Within HSE, hexagonal SrAgP [P63/mmc] is found to have a computed minimum vertical gap between the valence and conduction bands of 0.89 eV.

rhombohedral thorium(IV) nitride [R-3m] was studied in r²SCANh, where its computed minimum vertical gap between the valence and conduction bands equals 2.83 eV, its crystal density equals 10.53 g/cm3 and its formation energy ΔE_cp relative to the most competing phases equals -278 meV/atom. In the lab, it shows a density of 10.5 g/cm³ (α).

GaOF [P41212] was studied in HSE, where its computed minimum vertical gap between the valence and conduction bands equals 4.78 eV.

Within r²SCAN+rVV10, chalcopyrite lithium indium telluride is found to have a computed minimum vertical gap between the valence and conduction bands of 1.93 eV. In experiments on LiInTe2 (I-42d), the band gap is 1.46 eV (chalcopyrite).

tetragonal CdIn2GeN4 [I-42m] was studied in HSE, where its computed minimum vertical gap between the valence and conduction bands equals 1.15 eV.

trigonal Li2CdO2 [P-3m1] was studied in HSE, where its computed minimum vertical gap between the valence and conduction bands equals 3.89 eV.

Within HSE, monoclinic Ca2Hf3O8 [C2/m] is found to have a computed minimum vertical gap between the valence and conduction bands of 5.98 eV, a crystal density of 6.71 g/cm3 and a formation energy ΔE_cp relative to the most competing phases of 44 meV/atom.

rhombohedral Ba3NiO4 [R-3c] was studied in HSE, where its computed minimum vertical gap between the valence and conduction bands equals 3.64 eV, its crystal density equals 6.01 g/cm3 and its formation energy ΔE_cp relative to the most competing phases equals 13 meV/atom.

Within HSE, orthorhombic SrZn2O3 [Cmc21] is found to have a computed minimum vertical gap between the valence and conduction bands of 3.30 eV.

Within HSE, Li2MgGeO4 [Pc] is found to have a computed minimum vertical gap between the valence and conduction bands of 5.90 eV and a computed band-gap energy (incl. SOC) of 5.90 eV. In experiments on Li2MgGeO4 (orthorhombic Pmn2_1, Pmn21), the band gap is 5.47 eV (powder, 300 K, diffuse reflectance spectroscopy).

Within HSE, tetragonal NbMo2O6 [P42/mnm] is found to have a computed minimum vertical gap between the valence and conduction bands of 1.01 eV.

Within HSE, monoclinic ordered LiTe0.5S1.5 [P21/c] is found to have a computed minimum vertical gap between the valence and conduction bands of 1.66 eV. Experiment gives LiTe0.5S1.5 (P21/c) an optical gap of 1.95 eV (at an unstated temperature, from the optical absorption spectrum).

elpasolite Rb2KScF6 [Fm-3m] was studied in HSE, where its computed minimum vertical gap between the valence and conduction bands equals 8.68 eV.

Within HSE, orthorhombic Na2ZnSi2O6 [Fdd2] is found to have a computed minimum vertical gap between the valence and conduction bands of 5.92 eV.

monoclinic GaV3O9 [C2/c] was studied in HSE, where its computed minimum vertical gap between the valence and conduction bands equals 3.99 eV and its computed band-gap energy (incl. SOC) equals 3.95 eV.

Within r²SCAN, hexagonal magnesium boron nitride is found to have a computed minimum vertical gap between the valence and conduction bands of 1.83 eV.

Within HSE, tetragonal ZnAl2GeN4 [I-42m] is found to have a computed minimum vertical gap between the valence and conduction bands of 4.27 eV.

Within HSE, corundum-type Mg4Ta2O9 [P-3c1] is found to have a computed minimum vertical gap between the valence and conduction bands of 5.97 eV and a computed band-gap energy (incl. SOC) of 5.91 eV.

Within HSE, rhombohedral YBiTe3 [R3m] is found to have a computed minimum vertical gap between the valence and conduction bands of 1.41 eV and a computed band-gap energy (incl. SOC) of 0.13 eV.

Within r²SCANh, Ca2SnO4 [Pbca] (no spin) is found to have a computed minimum vertical gap between the valence and conduction bands of 4.72 eV and a crystal density of 4.64 g/cm3. As measured, Ca2SnO4 (Pbam) has a band gap of 5.05 eV.

tetragonal Au2GaAlS4 [I-4] was studied in HSE, where its computed minimum vertical gap between the valence and conduction bands equals 1.47 eV, its crystal density equals 6.09 g/cm3 and its formation energy ΔE_cp relative to the most competing phases equals 115 meV/atom.

Cu2CoO4 [Fd-3m] was studied in HSE, where its computed minimum vertical gap between the valence and conduction bands equals 1.65 eV.

Within HSE, Zn3In2O6 [P1] is found to have a computed minimum vertical gap between the valence and conduction bands of 2.43 eV and a computed band-gap energy (incl. SOC) of 2.41 eV. Experiment gives Zn3In2O6 (lamellar, wurtzite-type ZnO slabs interspersed with InO3 lamella, R-3m) a band gap of 2.6 eV.

orthorhombic cadmium germanium nitride [Pna21] was studied in HSE, where its computed minimum vertical gap between the valence and conduction bands equals 2.31 eV and its computed band-gap energy (incl. SOC) equals 2.31 eV.

C4P2F12 [P-1] was studied in HSE, where its computed minimum vertical gap between the valence and conduction bands equals 5.28 eV.

Within HSE, tetragonal Sr2TeF2 [I4/mmm] is found to have a computed minimum vertical gap between the valence and conduction bands of 3.49 eV.

Within HSE, monoclinic LuSb3O9 [Cc] is found to have a computed minimum vertical gap between the valence and conduction bands of 3.05 eV.

cubic Ba2MnTeO6 [Fm-3m] was studied in HSE, where its computed minimum vertical gap between the valence and conduction bands equals 2.55 eV, its crystal density equals 6.63 g/cm3 and its formation energy ΔE_cp relative to the most competing phases equals -42 meV/atom.

monoclinic indium germanate was studied in HSE, where its computed minimum vertical gap between the valence and conduction bands equals 3.82 eV. When it is measured, the band gap is 4.43 eV.

GaSI [Pca21] was studied in HSE, where its computed minimum vertical gap between the valence and conduction bands equals 3.04 eV.

Within HSE, Li2CeAs2 [P-3m1] is found to have a computed minimum vertical gap between the valence and conduction bands of 1.60 eV.

rhombohedral Bi2MgTe4 [R-3m] was studied in HSE, where its computed minimum vertical gap between the valence and conduction bands equals 1.18 eV and its computed band-gap energy (incl. SOC) equals 0.12 eV.